{"compound": "BaAgBiSe3", "space_group": "P2_1/m", "method": "r²SCANh", "calculated smallest valence-to-conduction band gap at the same k-point [eV]": 1.687}
{"compound": "MgGa2Se4", "space_group": "P-42m", "method": "evGW0@r²SCAN", "calculated smallest valence-to-conduction band gap at the same k-point [eV]": 2.793, "expt.": "MgGa2Se4 (defect chalcopyrite-like, tetragonal, I-4): band gap = 2.96 eV (powder, 300 K, UV-Vis-NIR diffuse reflectance)"}